Simulation summary

Compound & Space group & Case & Method & Remark & Result & experiment \\
\hline
K$_2$MnFeF$_6$ & P2$_1$/m, No. 11 & - & PBE+U & - & cell volume per atom 15.0 Å^3/atom & - \\
cubic SrHfO3 & Pm-3m & - & GGA-PBE & - & computed smallest valence-to-conduction band gap at the same k-point 4.099 eV & SrHfO3 (Pnma): band gap = 6.1 eV (film, spectroscopic ellipsometry) \\
L12 Ni$_3$Fe & - & - & EAM (force field) & without LO-TO splitting & highest optical phonon frequency at Γ 311 1/cm & - \\
PbSi3Ge4 & P3m1 & - & PET-OMAD-S (machine-learned potential) & without LO-TO splitting & highest optical phonon frequency at Γ 376 1/cm & - \\
AuAlSe2 & - & sheet, +1.5% biaxial strain in its plane & RPBE & - & E$_{strain}$ 2.628 meV/atom; average in-plane stress σ$_{2D}$ (+ tensile, − compressive) 0.629 N/m & - \\
TaMo$_3$CN & Cm, No. 8 & - & PET-OMat-S (machine-learned potential) & - & G$_H$ 80.03 GPa; Young's modulus E in the Hill approximation 217.2 GPa; Poisson's ratio (Hill) 0.357; isotropic aggregate V$_P$ 5.766 km s⁻¹; transverse acoustic velocity v$_T$ in polycrystalline form 2.718 km s⁻¹; elastic Debye temperature θ$_D$ 390.9 K & - \\
Sc$_3$AlO$_6$ & R3, No. 146 & - & optB86b-vdW & doubtful & CBM effective mass 2.66 mₑ & - \\
Ca$_3$WO$_6$ & R$\bar{3}$, No. 148 & at 16 GPa & PBE0@PBE & - & computed VBM–CBM gap 6.12 eV & Ca3WO6 (P21/c) at ambient pressure: band gap = 3.6 eV (powder, diffuse reflectance) \\
BaSr$_2$PAs & P4mm, No. 99 & - & WC & - & hole eff. mass (directional harmonic avg.) 2.855 mₑ & - \\
ordered Ge$_{0.5}$Si$_{0.5}$C & P$\bar{6}$m2, No. 187 & at 2 GPa & PBE+D3(BJ) & - & cell volume per atom 14.2 Å^3/atom & - \\
AuInSn$_2$ & P4mm, No. 99 & - & GGA-PBEsol & - & unit-cell parameter a 3.382 Å; lattice parameter c 8.140 Å; theoretical density 9.793 g/cm^3; mean nearest-neighbour distance 3.045 Å; minimum first-shell distance around Au 2.958 Å; distance from Au to its farthest first-shell neighbor 3.382 Å & - \\
ZrGeTe & P4/nmm, No. 129 & - & GGA-PBE & - & theoretical density 7.332 g/cm^3; mean nearest-neighbour distance 2.878 Å; unit-cell parameter a 3.895 Å; lattice parameter c 8.702 Å; mean distance d$_{avg}$ of the 8 nearest atoms from the Ge site 2.827 Å & density = 7.51 g/cm³ (tetragonal, directly measured, not X-ray), a = 3.867, c = 8.579 Å (tetragonal ZrSiS-type (PbFCl-type), single crystal, 300 K, single-crystal X-ray diffraction) \\
Ge$_5$C$_3$ & Pmm2, No. 25 & - & GGA-PBEsol & - & cell volume per atom 14.1 Å^3/atom & - \\
NbTeF2 & P4/mmm & +1.2% biaxial strain in the (001) plane & r²SCAN & - & cell volume per atom 22.9 Å^3/atom & - \\
InGa$_2$Al$_3$N$_6$ & P3m1, No. 156 & - & GGA-PBE & - & computed smallest valence-to-conduction band gap at the same k-point 1.268 eV & - \\
Na$_3$InF$_6$ & Fm$\bar{3}$m, No. 225 & - & AM05 & - & CBM effective mass 0.57 mₑ & - \\